Task: estimate the DFT (r2SCAN) result for ordered Ge<sub>0.5</sub>Si<sub>0.5</sub>O<sub>2</sub> [P3<sub>1</sub>21, No. 152] (temperature: 300).
Answer: lattice thermal conductivity along c at 300 K by the Boltzmann equation in r2SCAN 9.23 W/(m K)

Q: What does DFT (r2SCAN) give for CaAl<sub>2</sub>O<sub>4</sub> [P2<sub>1</sub>, No. 4] (temperature: 300)?
A: The lattice thermal conductivity along c at 300 K by the Boltzmann equation in r2SCAN is 2.82 W/(m K).

Task: estimate the DFT (r2SCAN) result for Sc<sub>2</sub>TeS<sub>2</sub> [Fddd, No. 70] (temperature: 300).
Answer: lattice thermal conductivity along c at 300 K by the Boltzmann equation in r2SCAN 3.38 W/(m K)

Q: What does DFT (r2SCAN) give for Ba<sub>5</sub>Bi<sub>3</sub>O [Fmmm, No. 69] (temperature: 300)?
A: The lattice thermal conductivity along c at 300 K by the Boltzmann equation in r2SCAN is 0.50 W/(m K).

Q: What does DFT (r2SCAN) give for CsTlCaO<sub>3</sub> [C2/c, No. 15] (temperature: 300)?
A: The lattice thermal conductivity along c at 300 K by the Boltzmann equation in r2SCAN is 3.84 W/(m K).

Q: What does r²SCAN+rVV10 give for HgGa<sub>4</sub>As<sub>4</sub>Se [Imm2, No. 44] (temperature: 300)?
A: The lattice thermal conductivity along c at 300 K by the Boltzmann equation in r2SCAN is 4.55 W/(m K).

Task: estimate the r²SCAN+D4 result for ScGeTe<sub>4</sub> [P-1, No. 2] (temperature: 300).
Answer: lattice thermal conductivity along c at 300 K by the Boltzmann equation in r2SCAN 0.65 W/(m K)

Task: estimate the DFT (r2SCAN) result for ordered Sc<sub>0.25</sub>Al<sub>0.75</sub>N [Pmn2<sub>1</sub>, No. 31] (temperature: 300).
Answer: lattice thermal conductivity along c at 300 K by the Boltzmann equation in r2SCAN 67.38 W/(m K)

Task: estimate the DFT (r2SCAN) result for AlNbO<sub>4</sub> [P2/c, No. 13] (temperature: 300).
Answer: lattice thermal conductivity along c at 300 K by the Boltzmann equation in r2SCAN 12.37 W/(m K)
Measurements on AlNbO4 (C2/m) find a thermal conductivity of 2 W/(m K) (polycrystal, 90.6% dense, 298 K, laser flash with DSC heat capacity).

Q: What does DFT (r2SCAN) give for ordered MgSe<sub>0.5</sub>S<sub>0.5</sub> [P-4m2, No. 115] (temperature: 300, grain: 1)?
A: The lattice thermal conductivity along c at 300 K by the Boltzmann equation in r2SCAN is 17.12 W/(m K).

Task: estimate the DFT (r2SCAN) result for AgCd<sub>2</sub>AlS<sub>4</sub> [Pmn2<sub>1</sub>, No. 31] (temperature: 300).
Answer: lattice thermal conductivity along c at 300 K by the Boltzmann equation in r2SCAN 1.82 W/(m K)

Task: estimate the DFT (r2SCAN) result for Zn<sub>3</sub>BeS<sub>4</sub> [I-42m, No. 121] (temperature: 300).
Answer: lattice thermal conductivity along c at 300 K by the Boltzmann equation in r2SCAN 19.53 W/(m K)

Q: What does DFT (r2SCAN) give for Mg<sub>2</sub>HgSe<sub>3</sub> [Cmc2<sub>1</sub>, No. 36] (temperature: 300)?
A: The lattice thermal conductivity along c at 300 K by the Boltzmann equation in r2SCAN is 1.83 W/(m K).

Task: estimate the DFT (r2SCAN) result for Cu<sub>2</sub>GeS<sub>3</sub> [Cmc2<sub>1</sub>, No. 36] (temperature: 300).
Answer: lattice thermal conductivity along c at 300 K by the Boltzmann equation in r2SCAN 6.74 W/(m K)
Experiment gives Cu2GeS3 (high-temperature, F-43m) a thermal conductivity of 1.2 W/(m K) (300 K).

Task: estimate the DFT (r2SCAN) result for Zn2GeS4 [I-4] (temperature: 300, grain: 20).
Answer: lattice thermal conductivity along c at 300 K by the Boltzmann equation in r2SCAN 10.39 W/(m K)

Q: What does DFT (r2SCAN) give for CuCd<sub>2</sub>BSe<sub>4</sub> [I-4, No. 82] (temperature: 300)?
A: The lattice thermal conductivity along c at 300 K by the Boltzmann equation in r2SCAN is 2.47 W/(m K).